DFT results

With GGA-PBE, we obtain for a neutral Ti vacancy (VTi) (site 1 of 2) in PbTi3O8 (Cmmm) (24-atom cell) a total spin moment per cell of 3.993 Bohr magnetons and a maximum local spin moment of 0.370 Bohr magnetons.

With PET-OMAD-S (machine-learned potential), we obtain for SnGe2Si3N8 (Pm) a speed of sound (longitudinal, polycrystalline) of 7.413 km/s, a polycrystalline shear wave velocity of 4.060 km/s and a Debye temperature from elastic wave velocities of 589.2 K.

With HSE06@PBE, we obtain for a MgCdSSe(11-20) slab (P3m1) (6.3 Å film) a calculated minimum vertical band gap of 3.094 eV.

Calculations on a Zn2STe(11-20) slab (R3m) (6.1 Å film) with HSE06@PBE yield an ionization potential (IP) of 6.1 eV.

Calculations on an As atom occupying a S lattice site (AsS) (site 1 of 5) in Sn3S5Se (P3m1) (1 in 20) with DFT-LDA (remark: doubtful) yield a total spin moment per cell of 0.099 Bohr magnetons and a maximum local spin moment of 0.036 Bohr magnetons.

With GGA-PBE, we obtain for chalcopyrite BeSiAs2 a calculated density of 4.009 g/cm³, a ⟨d_NN⟩ of 2.296 Å, a unit cell dimension a of 5.371 Å, a c lattice constant of 10.73 Å and a mean separation ⟨d⟩ between silicon and its 4 closest neighbors of 2.388 Å.

With DFT-LDA, we obtain for a chalcopyrite copper indium selenide(1 1 0) slab (4.1 Å film) (remark: doubtful: it includes the strain energy of another functional's geometry) a specific surface energy of 0.5 J m⁻².

With GGA-PBE, we obtain for a S atom occupying a N lattice site (SN) in Zr2CN (Pmmm) (under +3% of biaxial strain in the (100) plane ({110} on the underlying cubic axes), 1 in 8) (remark: doubtful: it includes the strain energy of another functional's geometry) a substitution energy of 1.3 eV.

Calculations on a PtNiGeSi(1 0 0) slab (Pmn2_1) (3.5 Å film) with GGA-PBEsol yield a work function of 4.9 eV.

Calculations on a neutral C vacancy (VC) (next to 4 Ti and 2 W) in Ti3WC2 (Ima2) (24-atom cell, from the pure elements) with PET-OMat-S (machine-learned potential) yield a defect formation energy of 2.5 eV.

Calculations on an Y atom occupying a Gd lattice site (YGd) (site 2 of 2) in cubic gadolinium sesquioxide (1 in 16) with HSE06 hybrid DFT yield a calculated widest band gap in the vicinity of the Fermi level of 5.093 eV, a calculated E_gap (HOMO-LUMO) of 5.093 eV, a total spin moment per cell of 105 Bohr magnetons and a maximum local spin moment of 6.869 Bohr magnetons. Measurements on undoped Gd2O3 (Ia-3) find a band gap of 5.4 eV (at an unstated temperature).

Calculations on an isolated sheet of tantalum(IV) selenide (P6_3/mmc) (1 layer) with PBE+D3(BJ) yield a cleavage energy E_cl of 0.6 J m⁻².

Calculations on a SrZrAg2Ga2(1 0 0) slab (Imm2) (4.3 Å film) with MACE-MPA-0 (machine-learned potential) yield a specific surface energy of 0.8 J m⁻².

With HSEsol, we obtain for GeSi2O6 (C2) a calculated widest band gap in the vicinity of the Fermi level of 6.722 eV and a calculated E_gap (HOMO-LUMO) of 6.722 eV.

With GGA-PBEsol, we obtain for a PtNiTe2(11-20) slab (R3m) (3.9 Å film) an E_vac − E_CBM of 4.8 eV.

With GGA-PBEsol, we obtain for the (010) surface of Al4P2AsSb (Cm) (4.1 Å film) a calculated band gap of 1.9 eV.

Calculations on a Ba atom occupying an Y lattice site (BaY) in LaYAl2O6 (R32) (1 in 4) with MACE-MPA-0 (machine-learned potential) yield a substitution energy of 3.4 eV.

With r2SCAN meta-GGA, we obtain for In2GaB3Al2P8 (Pm) a mean separation ⟨d⟩ between gallium and its 4 closest neighbors of 2.331 Å and a mean separation ⟨d⟩ between boron and its 4 closest neighbors of 2.096 Å.

Calculations on a neutral Se-on-S antisite in a sheet of Ga2SeS (36-atom cell) with GGA-PBE (remark: doubtful) yield an ionization potential (IP) of 6.1 eV.

Calculations on a Mg atom occupying a Cd lattice site (MgCd) in cadmium dichloride (C2/m) (1 in 12) with rev-vdW-DF2 yield a substitution energy of -2.4 eV.

With GGA-PBE, we obtain for a neutral O vacancy (VO) (next to 2 Hf and 1 Zr) in Hf2ZrTiO8 (Pm) (24-atom cell) a mean radial displacement of the defect's first coordination shell (positive outward) of -0.004 Å and a maximum change in position of a host atom of 0.092 Å.

With GGA-PBE, we obtain for the (11-20) surface of InAlN2 (P3m1) (9.9 Å film) an ionization potential (IP) of 5.3 eV.

Calculations on a tetragonal AISe(1 1 0) slab (8.6 Å film) with HSEsol yield a calculated minimum vertical band gap of 1.929 eV. When bulk AgInSe2 (I-42d) is measured, the band gap is 1.18 eV.

Calculations on Sn2S3Se (Ima2) with GGA-PBE yield a unit cell dimension a of 7.624 Å, a lattice parameter b of 10.65 Å and a c lattice constant of 7.495 Å.

With GGA-PBEsol, we obtain for a diiron trioxide(10-11) slab (R-3c) (5.8 Å film) a total magnetic moment per atom of 0.8 μB per atom.

With GGA-PBE, we obtain for a BiSi2NbO8(1 0 0) slab (I-4m2) (6.8 Å film) an E_vac − E_CBM of 4.6 eV.

Calculations on a neutral Ni-on-Sn antisite defect (NiSn) (11-fold site) in Ni7Sn4 (P-6m2) (33-atom cell) with GGA-PBE yield an electronic density of states near the Fermi level (within about 0.4 eV) of 0.748 states/eV per atom and a degree of spin polarisation around E_F of -4.14 %.

Calculations on a Ta atom occupying a Zr lattice site (TaZr) in HfZr2Ti2N5 (C2/m) (25% Ta) with revPBE yield an electronic density of states near the Fermi level (within about 0.4 eV) of 0.380 states/eV per atom.

With WC, we obtain for CoCu (P-6m2) an electronic density of states near the Fermi level (within about 0.2 eV) of 1.026 states/eV per atom, a mean Fermi speed of 3.112 10⁵ m/s, a degree of spin polarisation around E_F of -66.02 % and a maximum local spin moment of 1.529 Bohr magnetons.

Calculations on Hf2SnS3Se3 (Cm) with PBE+D3(BJ) yield a mean interlayer distance of 5.981 Å.

With optB88-vdW, we obtain for Fe2PAsSe6 (Cm) an electronic density of states near the Fermi level (within about 0.2 eV) of 0.686 states/eV per atom.

With r2SCAN meta-GGA, we obtain for Au2P3 (C2/m) an average volume per atom of 19 Å3/atom. Measurements on Au2P3 (C2/m) find a volume of 18.77 Å³/atom (diffraction).